PBEsol run on WSSe in P-3m1 finished: calculated widest DOS gap near the Fermi level EF = 0.694 eV, calculated gap between the highest occupied and lowest unoccupied levels = 0.694 eV [experiment: WSSe (P3m1): optical gap = 1.89 eV (film, 1 layer, 4 K, reflectance contrast and photoluminescence)]
PET-OMat-S+D3(BJ) (machine-learned potential) run on PbMg5Te2Se4 in Cm finished: arithmetic mean of the Voigt and Reuss shear moduli = 10.07 GPa, aggregate Young's modulus Y (VRH) = 27.56 GPa, highest Γ-point phonon frequency of the simulation cell = 313.5 1/cm, ν (Hill average) = 0.369, longitudinal wave speed cL in a polycrystal = 3.370 km/s, transverse sound velocity vt of the polycrystalline aggregate = 1.537 km/s
PBEsol run on TiTaSi4 in F222 finished: cell parameter a = 4.777 Å, b-axis lattice constant = 8.249 Å, cell length c = 8.567 Å, crystallographic density Dx = 6.713 g/cm^3, average nearest-neighbor distance = 2.531 Å, minimum interatomic distance = 2.514 Å
PBEsol run on half-Heusler YNiBi in F-43m, neutral native yttrium interstitial, simulation box of 24 atoms finished: greatest distance moved by any host atom = 0.233 Å
r2SCAN run on Hg3SeTe2 in I-4m2, S substituting for Se, 1 in 5 finished: calculated gap between the highest occupied and lowest unoccupied levels = 0.000 eV
PW91 run on Ga5AlN4P2 in P3m1, neutral gallium vacancy (site 2 of 5), 36-atom cell, chemical potentials of the pure elements (remark: doubtful: it includes the strain energy of another functional's geometry) finished: formation energy = 3.39 eV
PBEsol run on WNb3 in Pmmm, tantalum dopant on a niobium site (site 2 of 3), -0.8% (100) biaxial strain ({110} of the parent cubic lattice), 1 out of 24 replaced finished: cell parameter a = 3.211 Å, b-axis lattice constant = 4.538 Å, cell length c = 4.625 Å, average of the 8 shortest interatomic distances from the doping site = 2.804 Å, change in cell volume per atom = 0.037 %
LDA run on NaNbSeS(11-20) surface in P-6m2, slab thickness = 8.5 Å finished: surface energy σ = 1.44 J/m²
PBEsol+D3(BJ) run on AlSe in C2/m, ultrathin sheet, 1 monolayer finished: calculated energy band gap = 1.60 eV
r2SCAN run on LaY5Al2O12 in Cm finished: mixing energy relative to La3AlO6 and Y3AlO6 in the Cmc21 structure = 11.02 meV per atom
PBE run on CdZn2O3(010) surface in Imm2, slab thickness = 10.2 Å finished: electron affinity = 5.28 eV
MS2 run on LaTe2 in Pma2 finished: calculated energy band gap = 0.00 eV
HSE06@PBE run on huanzalaite (MgWO4), (001) face, slab thickness = 9.9 Å finished: E_vac − E_VBM = 8.39 eV
PBE run on TiWNi4(100) surface in C2/m, slab thickness = 7.8 Å finished: surface energy σ = 2.48 J/m²
PBEsol run on TiSSe, neutral S-on-Se antisite in a sheet, 36-atom cell finished: thickness between the outermost atoms = 2.991 Å, average outward displacement of the defect's nearest neighbors = -0.027 Å, greatest distance moved by any host atom = 0.029 Å
r2SCAN run on FeB-type TiSi in Pnma, neutral Ti vacancy, 32-atom cell finished: average outward displacement of the defect's nearest neighbors = -0.078 Å, greatest distance moved by any host atom = 0.115 Å
r2SCAN+rVV10 run on TiWC2 in R-3m, (11-20) surface, 6.0 Å film (remark: doubtful: it includes the strain energy of another functional's geometry) finished: surface energy σ = 3.55 J/m²
PET-OMat-S (machine-learned potential) run on GaAlP2(100) surface in P-4m2, slab thickness = 9.7 Å finished: surface energy σ = 0.82 J/m²
r2SCAN run on In3GaTe4(100) surface in I-42m, slab thickness = 16.4 Å finished: electron affinity = 4.51 eV
r2SCAN run on YRu2Si2 in I4/mmm, zirconium dopant on an yttrium site, 1 of 5 replaced finished: electronic DOS in a window of about ±0.4 eV centered on the Fermi energy = 0.450 states/eV per atom
PBE run on Ge3Sn in P3m1, gallium dopant on a tin site, 11.1% Ga doping finished: electronic DOS in a window of about ±0.4 eV centered on the Fermi energy = 0.120 states/eV per atom
HSE06@PBE run on Ga4TeSe2S in P3m1, neutral tellurium antisite on the selenium site (site 1 of 2), simulation box of 32 atoms finished: calculated widest DOS gap near the Fermi level EF = 1.086 eV, calculated gap between the highest occupied and lowest unoccupied levels = 1.086 eV
PBE+D3(BJ) run on brucite MgH2O2 in P-3m1, ultrathin sheet, 3 ML finished: harmonic mean of the directional hole effective masses = 1.018 m₀
r2SCAN run on CaGa2As2(11-20) surface in R-3m, slab thickness = 8.1 Å finished: E_vac − E_VBM = 3.86 eV